Formula & Symmetry & Method & Volume per atom [Å^3/atom] & lab value \\
\hline
rhombohedral Bi2PbTe2Se2 & R-3m & r2SCAN+rVV10 & 31.9 & - \\
Ge3Se2S & P21/m & r2SCAN+rVV10 & 25.5 & - \\
orthorhombic RuTl2O4 & Pnma & r2SCAN+U & 19.2 & - \\
tetragonal Al2IrMg & P42/mnm & HSE06 & 17.8 & - \\
Zn2SiSe4 & I-4 & r2SCAN+rVV10 & 22.8 & - \\
NaAg2Tl & Pmma & r²SCAN & 23.2 & - \\
tetragonal ZnSe & P42/mnm & r²SCAN & 23.9 & ZnSe (F-43m): volume 22.55 Å³/atom (diffraction) \\
monoclinic ZnMgSb4 & P21/c & r2SCAN+rVV10 & 32.8 & - \\
monoclinic VRhIn2Zn2O9 & Cm & HSE06 & 11.4 & - \\
MgAl2Ti3O10 & P-1 & r²SCAN & 10.0 & - \\
trigonal Pt4Co3O8Cl6 & P-3 & r2SCAN+U+rVV10 & 16.5 & - \\
tetragonal TiZr3Ba4O12 & I4mm & HSE06 & 14.2 & - \\
cubic Ca3SbO & Pm-3m & r²SCAN & 21.9 & - \\
cubic SF7B & P213 & r2SCAN+rVV10 & 18.7 & SF7B (Pnma): volume 13.77 Å³/atom (diffraction) \\
trigonal In3O & P-3m1 & r²SCAN & 21.1 & - \\
BaCaMgTe3 & Cmcm & r²SCAN & 35.0 & - \\
As3Cl7 & P-1 & rev-vdW-DF2 & 31.1 & - \\
orthorhombic VRhO4 & P21212 & r2SCAN+U & 9.9 & - \\
rhombohedral SrGe2As2 & R-3m & r²SCAN & 24.1 & - \\
trigonal AlNi2Ge2 & P3m1 & r2SCAN+rVV10 & 13.7 & - \\
triclinic WVO4 & P-1 & r2SCAN+U & 10.9 & - \\
cubic PdHgCs2F6 & Fm-3m & r²SCAN & 18.0 & - \\
tetragonal VCa3O4 & I4/mmm & r2SCAN+U & 12.8 & - \\
monoclinic GaAlB2O6 & P2/c & r²SCAN & 8.7 & - \\
trigonal Ga9Cu37Si6 & P3 & r²SCAN & 12.3 & - \\
hexagonal W2TaNaSi6N12 & P-62m & r²SCAN & 11.3 & - \\
hexagonal ThCl2 & P63/mmc & optB86b-vdW & 26.9 & - \\
Ti2Nb2CN3 & R-3m & r²SCAN & 10.3 & - \\
cubic ThRa6O8 & Fm-3m & r²SCAN & 24.0 & - \\
MgPo2 & Pnnm & r²SCAN & 33.8 & - \\
CuSi2BP4 & I-42m & HSE06+D3 & 15.5 & - \\
Au4SiSe4 & I-42m & r2SCAN+rVV10 & 23.7 & - \\